| Formula | Symmetry | System | Method | Remark | Result | observed |
|---|---|---|---|---|---|---|
| CaC2 | Cmcm | - | LDA | - | volume per atom 12.2 Å³ per atom | CaC2 (P-1): volume = 16.32 Å³/atom (diffraction) |
| YRu3Al2 | P6/mmm | Sb substituting for Al, 1 in 12 | PBEsol | - | ΔE_sub 0.45 eV | - |
| Ge3Si(11-20) surface | P3m1 | hydrogen-terminated film, 7.9 Å thick | PBEsol | - | surface energy referenced to the bulk and molecular H2 0.314 J m-2 | - |
| SrZnPF(100) surface | P4/nmm | 8.1 Å thick layer | PBE | - | VBM depth below vacuum 3.87 eV | - |
| cotunnite-type CaH2(100) surface | Pnma | 11.8 Å thick layer | PBE+D3 | doubtful: it includes the strain energy of another functional's geometry | surface energy 0.77 J m-2 | - |
| Ta3Ge5Si | C2 | - | PBE | - | unit-cell parameter a 4.975 angstrom; b-axis lattice constant 8.615 angstrom; cell length c 6.765 angstrom | - |
| SrCeO3(11-20) surface | P3m1 | 3.9 Å thick layer | HSE06 | - | VBM depth below vacuum 5.41 eV | - |
| Ag3AuIn4N4I4 | C2 | - | PBE | - | mean interatomic distance between silver and its 2 nearest neighbouring atoms 2.186 angstrom; mean interatomic distance between gold and its 2 nearest neighbouring atoms 2.100 angstrom | - |
| In2TeSe | - | nanosheet | PBEsol | doubtful | electron affinity χ 4.18 eV | - |
| PtSi4 | P4/nbm | (101) surface, 5.4 Å film | PBE | doubtful | density of states N(E) averaged over approximately EF ± 0.2 eV 0.363 states/eV per atom | - |
| Zr5C2N3 | C2/m | (100) surface, 7.3 Å film | r2SCAN | - | density of states N(E) averaged over approximately EF ± 0.2 eV 0.263 states/eV per atom | - |
| Ni2InBi | Pmn2_1 | - | SevenNet-l3i5 (machine-learned potential) | - | volume per atom 17.7 Å³ per atom | - |
| CaMgF4 | P4/mmm | - | PBEsol | - | density 3.345 g/cm^3; mean nearest-neighbour (NN) spacing 2.213 angstrom; mean interatomic distance between calcium and its 8 nearest neighbouring atoms 2.296 angstrom; mean interatomic distance between magnesium and its 8 nearest neighbouring atoms 2.196 angstrom | - |
| InGa2AlAs4 | P1 | Sn_Ga (site 2 of 2), 1 in every 8 substituted | PBEsol | doubtful: it includes the strain energy of another functional's geometry | ΔE_sub 1.22 eV | - |
| LaSi2TaO8(100) surface | I-4m2 | 3.4 Å thick layer | PBE | - | calculated direct band gap 1.694 eV | - |
| Ge2Sn | P3m1 | In_Sn (site 2 of 2), 1 in every 8 substituted | AM05 | - | density of states N(E) averaged over approximately EF ± 0.4 eV 0.139 states/eV per atom | - |
| Re3N(11-20) surface | P-6m2 | 4.2 Å thick layer | LDA | - | calculated band-gap energy 0.00 eV | - |
| ScGa3C3(11-20) surface | P-6m2 | 5.1 Å thick layer | LDA | - | work function Φ 4.13 eV | - |
| elpasolite Cs2AgSbCl6 | - | - | PBEsol+D3 | - | CBM effective mass 0.35 m_e | - |
| WMoN2(11-20) surface | P3m1 | 7.3 Å thick layer | PBE | doubtful: it includes the strain energy of another functional's geometry | surface energy 1.34 J m-2 | - |
| m-GaTe | - | nanosheet, 1L | PBE0@PBE | - | VBM depth below vacuum 5.61 eV | GaTe (C2/m): ionisation energy = 4.95 eV |
| WMoPt3Al7 | P312 | - | r2SCAN | - | formation enthalpy -0.44 eV atom⁻¹ | - |
| PdSn4(110) surface | Ccce | 5.6 Å thick layer | PET-OMAD-S (machine-learned potential) | - | surface energy 0.59 J m-2 | - |
| MoAsF | R3m | nanosheet, layer count 2 | PBE+D3(BJ) | - | cleaving energy 0.47 J m-2 | - |